Computed values

MACE-MPA-0 (machine-learned potential) run on TiS (titanium monosulfide) (space group R-3m, rhombohedral) (remark: doubtful: it relaxed to a cell whose proportions differ from the given one's by over 8%) finished: ΔE_f = -1.4 eV/atom; vs experimental value: TiS (P63/mmc): formation enthalpy = -65 kcal/mol (298 K)
DFT-LDA run on GaAlAs2 (space group Ima2, orthorhombic) (remark: doubtful: it includes the strain energy of another functional's geometry) finished: ΔE_f = -0.4 eV/atom
MACE-MPA-0 (machine-learned potential) run on Ge2Sc2O5 (space group P-3m1, trigonal) (remark: doubtful: it includes the strain energy of another functional's geometry) finished: ΔE_f = -2.3 eV/atom
MACE-MPA-0 (machine-learned potential) run on Pd3Ag3Sn2 (space group Pmm2, orthorhombic) finished: ΔE_f = -0.2 eV/atom
PET-OMAD-S (machine-learned potential) run on PbMgSe2 (space group P3m1, trigonal) finished: ΔE_f = -0.7 eV/atom
DFT (PBE) run on rhombohedral LaFeO3 (space group R-3c), spins ferromagnetic finished: ΔE_f = -2.3 eV/atom; vs experimental value: LaFeO3 (Pnma): formation enthalpy = -1351 kJ/mol (compiled experimental thermochemistry)
DFT-LDA run on PtFe (space group Pm-3m) (remark: not the ground state) finished: ΔE_f = 0.1 eV/atom; vs experimental value: PtFe (P4/mmm): formation enthalpy = -46 kJ/mol (high-temperature direct synthesis calorimetry)
DFT (PBEsol) run on Na2As2SnS6 (space group P-3) finished: ΔE_f = -0.6 eV/atom
DFT (PBEsol) run on MgSnV2O8 (space group Amm2) (remark: doubtful: it includes the strain energy of another functional's geometry) finished: ΔE_f = -2.0 eV/atom
DFT-LDA run on MoNbAl6 (space group C2/m) finished: ΔE_f = -0.4 eV/atom
DFT (PBE) run on ScBi2AlO6 (space group Imm2, orthorhombic) finished: ΔE_f = -2.1 eV/atom
TPSS run on Ge2Bi2Se2Te3 (space group Cm, monoclinic) (remark: doubtful: it includes the strain energy of another functional's geometry) finished: ΔE_f = -0.2 eV/atom